First-principles data

Compound  Space group  System  Theory  Remark  Result  lab value
Ti6GaSn  P-6m2  -  SevenNet-l3i5 (machine-learned potential)  -  elastic stiffness coefficient c44 28.49 GPa  -
B6N5Sb  P-62m  -  rev-vdW-DF2  -  atomic volume 10.9 Å3/atom  -
GaBPSb  R3m  -  rev-vdW-DF2  -  near-Fermi-level density of states (DOS, window half-width ≈ 0.2 eV) 0.352 states/eV per atom; mean carrier speed at the Fermi energy 8.962 10⁵ m/s  -
ZrReSe4  P-6m2  -  PBE+D3(BJ)  -  calculated density 7.478 g cm⁻³; mean NN distance 2.604 Å; unit cell dimension a 3.507 Å; c lattice constant 12.37 Å; average nearest-neighbor distance at the 6-coordinate Zr site 2.667 Å  -
TiNbC  P3m1  -0.5% biaxial strain in the (0001) plane  DFT (PBE)  -  atomic volume 13.5 Å3/atom  -
TiMoRu2N2  P4mm  -  DFT-LDA  -  ΔEf -0.08 eV per atom  -
3R-WS2  -  -1% [0001] uniaxial strain  HSE06@PBE  -  theoretical energy band gap 1.29 eV  unstrained WS2 (3R, R3m): optical gap 2.07 eV
V  Im-3m  -  r2SCAN meta-GGA  -  atomic volume 13.3 Å3/atom  volume 13.85 Å³/atom (diffraction)
Fe2RhPtB4  Pm  -  SCAN  -  near-Fermi-level density of states (DOS, window half-width ≈ 0.2 eV) 0.357 states/eV per atom; spin polarization around the Fermi energy -30.34 %; largest atomic spin magnetic moment 1.419 μ_B  -
CdZn4Se5  I-4m2  -3% uniaxial strain along [001], other dimensions held  DFT (PBE)  -  mean NN distance 2.483 Å; min. Zn–1NN distance 2.463 Å; longest Zn bond length in the first coordination shell 2.470 Å  -
rock-salt AgF  -  -  DFT-LDA  doubtful  near-Fermi-level density of states (DOS, window half-width ≈ 0.2 eV) 0.234 states/eV per atom  -
InGaScAlO6  Cm  +3% uniaxial strain along [010]  DFT (PBEsol)  -  unit cell dimension a 11.66 Å; unit cell dimension b 3.194 Å; c lattice constant 6.441 Å; calculated density 5.105 g cm⁻³; mean NN distance 1.924 Å; min. O–1NN distance 1.816 Å  -
LiAgO  F-43m  -  MS2  without LO-TO splitting  highest phonon wavenumber at q = 0 (without LO–TO splitting) 261 cm⁻¹  -
GaAsP2Se6  R3  -  rVV10  -  theoretical smallest valence-to-conduction band gap at the same k-point 0.826 eV  -
Co3ZnF8  P2/m  -  DFT (PBEsol)  -  total magnetic moment per atom 0.75 Bohr magnetons per atom  -
PtCo2Si3  P4/mmm  -  DFT-LDA  -  near-Fermi-level density of states (DOS, window half-width ≈ 0.2 eV) 0.868 states/eV per atom; spin polarization around the Fermi energy -11.92 %; largest atomic spin magnetic moment 0.095 μ_B  -
HfTiO4  I41md  +0.75% biaxial strain in the (001) plane  DFT-LDA  -  hole eff. mass (directional harmonic avg.) 2.268 m_0; energy relative to the unstrained structure 1.580 meV/atom; half-trace of the in-plane stress tensor (compression negative) 2.959 GPa  -
SnGeSi  C2/m  -  DFT (PBEsol)  -  unit cell dimension a 13.71 Å; unit cell dimension b 4.134 Å; c lattice constant 5.898 Å; calculated density 4.809 g cm⁻³; mean NN distance 2.466 Å; interaxial angle β in the conventional cell 115.0 deg  -
LaMnBiO  P4/nmm  at 4 GPa  SCAN  -  average electron effective mass 2.94 m_0  -
Sn3In  Pm-3m  -  DFT (PBEsol)  -  lowest zone-center optical phonon frequency (negative if imaginary) 20.97 cm⁻¹  -
Ge2SiC  P-6m2  -  rev-vdW-DF2  -  unit cell dimension a 3.695 Å; c lattice constant 6.975 Å; calculated density 3.732 g cm⁻³; mean NN distance 2.133 Å  -
Sr2ZrPbO6  P4/mmm  -  DFT (PBE)  -  Voigt–Reuss–Hill shear modulus 71.74 GPa; E_VRH 182.3 GPa; elastic stiffness coefficient c11 224.9 GPa; elastic stiffness coefficient c12 104.9 GPa; elastic stiffness coefficient c13 67.88 GPa  -
NiSnS2  P-3m1  -  MACE-MPA-0 (machine-learned potential)  -  Voigt–Reuss–Hill shear modulus 13.36 GPa; E_VRH 37.85 GPa; elastic stiffness coefficient c11 92.12 GPa; elastic stiffness coefficient c12 53.03 GPa; elastic stiffness coefficient c13 72.44 GPa; elastic stiffness coefficient c33 135.6 GPa  -
HfO2  P4_2/nmc  -  HSE06@PBE  -  theoretical energy band gap 6.48 eV  HfO2 (monoclinic, P21/c): band gap 5.7 eV
GeSi3C3Sn  Cm  +3% uniaxial strain along [100]  DFT (PBEsol)  -  energy relative to the unstrained structure 9.536 meV/atom; tension-positive uniaxial stress 7.325 GPa  -
InGaPAs  P3m1  -3% [0001] uniaxial strain  PBE+D3(BJ)  -  energy relative to the unstrained structure 9.142 meV/atom; tension-positive uniaxial stress -3.916 GPa  -
CdZnSeTe  R3m  -  PET-OMat-S (machine-learned potential)  -  lowest zone-center optical phonon frequency (negative if imaginary) 38.07 cm⁻¹  -
21R-SiC  -  under biaxial strain of +1% in the (0001) plane  RPBE  -  hole eff. mass (directional harmonic avg.) 0.635 m_0  unstrained SiC (phase not stated): hole mass 1 m_e
IrNiSi  F-43m  -  PW91  -  total density of states (TDOS) at EF 0.722 states/eV per atom; mean carrier speed at the Fermi energy 3.996 10⁵ m/s  -
CdTiN2  R-3m  under biaxial strain of -0.8% in the (0001) plane  DFT (PBEsol)  -  atomic volume 11.0 Å3/atom  -
NbWS4  Cm  -  vdW-DF-C09  -  near-Fermi-level density of states (DOS, window half-width ≈ 0.2 eV) 0.458 states/eV per atom  -
NiAuSn6Bi2  C2  -0.75% biaxial strain in the (010) plane  PET-OMat-S (machine-learned potential)  -  atomic volume 25.8 Å3/atom  -